DFT results

Compound	Space group	Case	Method	Incompressibility [GPa]	experimental value
Hf2TaC2N	P-3m1	-	PBEsol	288	-
YZr3B8	P6/mmm	-	PBEsol	230	-
WMoCAl	P3m1	-	MACE-MPA-0 (machine-learned potential)	214	-
HfTa3B8	P6/mmm	-	PBEsol	306	-
chalcopyrite ZnGeAs2	I-42d	-	PBEsol	68	-
Ba2Si	Pnma	-	PET-OMAD-S (machine-learned potential)	24	-
InGaAlN3	P3m1	-2.4% biaxial strain in the (0001) plane	PBEsol	195	-
NbMo2	I4/mmm	-	LDA	261	-
CdZnSe2	R3m	-	PBEsol	57	-
δ′-NbN	P63/mmc	-	PBEsol	342	NbN (hexagonal epsilon-NbN, P63/mmc): bulk modulus 360 GPa (powder, synchrotron XRD in diamond-anvil cell)
MgGeN2	R3m	-2.4% isotropic strain within the (0001) plane	PBEsol	162	-
LiIrAl2	Fm-3m	-	PET-OMAD-S (machine-learned potential)	131	-
TiWN	P3m1	-	PBEsol	274	-
hcp Ag	-	-	PET-OMAD-S (machine-learned potential)	115	Ag (Fm-3m): bulk modulus 100.7 GPa (300 K)
wurtzite CdS	-	-	PET-OMAD-S (machine-learned potential)	60	bulk modulus 61.5 GPa
Heusler LiPd2Ge	Fm-3m	-	PBEsol	142	-
TaRhCo2	P4/mmm	-	PET-OMat-S (machine-learned potential)	240	-
NbCu2Al	Fm-3m	-	PET-OMAD-S (machine-learned potential)	147	-
Al3GaAs4	P-43m	-	PET-OMAD-S (machine-learned potential)	66	-
2H-SnS2	-	-1.5% isotropic strain within the (0001) plane	PBE+D3(BJ)	39	SnS2 (berndtite, P-3m1): bulk modulus 29 GPa (single crystal, linear P-V fit to 5 GPa, static compression)
TaNbN2	P-6m2	-	PET-OMat-S (machine-learned potential)	332	-
Li2ZnCdAs2	P-4m2	-	PET-OMAD-S (machine-learned potential)	54	-
rhombohedral Bi	-	at a pressure of 1 GPa	PBEsol	45	Bi (R-3m) at ambient pressure: bulk modulus 31.5 GPa (300 K)
zinc-blende GaP	F-43m	+0.75% isotropic strain within the (001) plane	PBEsol	82	unstrained GaP (F-43m): bulk modulus 88.7 GPa
rock-salt ScS	-	at a pressure of 5 GPa	PET-OMAD-S (machine-learned potential)	126	-
B1 PbTe	-	at a pressure of 2 GPa	PBEsol	54	PbTe (Fm-3m) at ambient pressure: bulk modulus 41.1 GPa (303 K)
chalcopyrite CdGeAs2	-	-	PET-OMAD-S (machine-learned potential)	59	bulk modulus 70 GPa
AuAlGa	F-43m	1 + 1 superlattice	PBEsol	105	-
Na3LiTe2	Pn-3m	-	PBEsol	22	-
TiZrC2	I41/amd	-	r2SCAN	240	-
SnSiO4	Cmmm	-	PBEsol	241	-
zinc-blende InP	F-43m	+1% uniaxial strain along [111]	PBEsol	65	unstrained InP (F-43m): bulk modulus 73 GPa